Calculated properties

[PET-OMat-S+D3(BJ) (machine-learned potential)] TiGeTe6 (C2/m): mean atomic volume = 28.2 Å^3/atom
[DFT (r2SCAN)] Mg₅S₃Te₂ (Immm, No. 71): formation energy from the elements = -1.34 eV per atom
[HSE06+D3] BiSb₃Se₄Te₂ (Cm, No. 8), two-dimensional crystal, 2 ML: calculated bandgap = 1.16 eV
[DFT (r2SCAN)] La₂NiAgZn (P2₁/m, No. 11), (0 1 0) facet, t_film = 6.7 Å: work function = 3.13 eV
[hybrid DFT (HSE06)] CdZn₅Se₄Te₂ (P31m, No. 157): calculated bandgap = 2.00 eV
[DFT (PBEsol)] ScAuSi (P-6m2, No. 187), (11-20) facet, t_film = 8.4 Å: E_surf = 1.71 J/m²
[vdW-DF-cx] cubic yttrium sesquioxide (Ia-3, No. 206), substitutional lead impurity at the yttrium site (site 1 of 2), sublattice concentration 1/16: calculated largest spacing between adjacent energy levels near the Fermi level = 2.872 eV, calculated electronic gap between occupied and empty levels = 0.106 eV; vs experimental value: undoped Y2O3 (Ia-3): band gap = 5.5 eV
[HISS] Hf₃Ir₂RhAl₃ (P-62m, No. 189): calculated bandgap = 0.00 eV
[hybrid DFT (HSE06)] Pd₂Au₂Cu (C2/m, No. 12), (1 1 0) facet, t_film = 10.6 Å: density of states within about 0.2 eV of the Fermi energy = 0.312 states/eV per atom
[PET-OMAD-S (machine-learned potential)] YSc₅S₆ (C2/m, No. 12), neutral yttrium-on-scandium antisite (site 2 of 3), relative to the pure elements, supercell of 36 atoms: defect formation energy = -0.15 eV
[SevenNet-0 (machine-learned potential)] Ti₅CN₄ (I4/mmm, No. 139), neutral nitrogen-site vacancy (site 2 of 2), relative to the pure elements, supercell of 50 atoms: defect formation energy = 2.75 eV
[DFT (LDA)] Ir₃NiB₃ (R-3, No. 148), neutral nickel-on-iridium antisite, relative to the pure elements, supercell of 28 atoms (remark: doubtful: it includes the strain energy of another functional's geometry): defect formation energy = 0.19 eV
[PET-OMat-S (machine-learned potential)] PuSe (Pm-3m), neutral Pu vacancy, 32-atom cell, Se-rich: defect formation energy = -2.13 eV
[vdW-DF-cx] Pt8PdCu2 (C2/m), (001) surface, 11.8 Å film (remark: doubtful: it includes the strain energy of another functional's geometry): E_surf = 2.51 J/m²
[r2SCAN+rVV10] Pd₂NiTe₂ (Ibam, No. 72), (0 1 0) facet, t_film = 11.3 Å: E_surf = 0.41 J/m²
[DFT (PBEsol)] SrYGa₄ (I-4m2, No. 119), substitutional scandium impurity at the strontium site, sublattice concentration 1/5: density of states within about 0.4 eV of the Fermi energy = 0.506 states/eV per atom
[DFT (PBEsol)] BiAlO₃, (100) thin film, around 8 Å in thickness, indices relative to the ordered structure's axes, outermost Bi exchanged for Y: calculated bandgap = 2.74 eV
[DFT (r2SCAN)] CoV (Pm-3m, No. 221), (1 1 0) facet, t_film = 6.1 Å (remark: doubtful): work function = 4.48 eV
[SOGGA] Ta₃WS₇Se (Cm, No. 8), neutral native sulfur interstitial, supercell of 36 atoms: density of states within about 0.4 eV of the Fermi energy = 0.486 states/eV per atom
[DFT (r2SCAN)] BaCaCdAsBi (Cmc2₁, No. 36), (1 0 0) facet, t_film = 9.1 Å: ⟨dNN⟩ = 2.898 Å, slab thickness d between the centres of the outermost atoms = 7.699 Å, smallest interatomic separation = 2.600 Å
[hybrid DFT (HSE06)] Fe₃Pt₂Ni₅ (P4/mmm, No. 123), (1 1 0) facet, t_film = 5.5 Å (remark: doubtful: it includes the strain energy of another functional's geometry): E_surf = 1.84 J/m²
[HISS] α-Ti (P63/mmc): calculated bandgap = 0.00 eV; vs experimental value: band gap = 0 eV (a metal, no gap)
[WC] MgGa₃ (Pm-3m, No. 221), (1 1 1) facet, t_film = 11.9 Å (remark: doubtful: it includes the strain energy of another functional's geometry): E_surf = 0.58 J/m²
[HSE06@PBE] MoSeTe (P6₃mc, No. 186), two-dimensional crystal, 2 ML (remark: doubtful): CBM depth below vacuum = 3.12 eV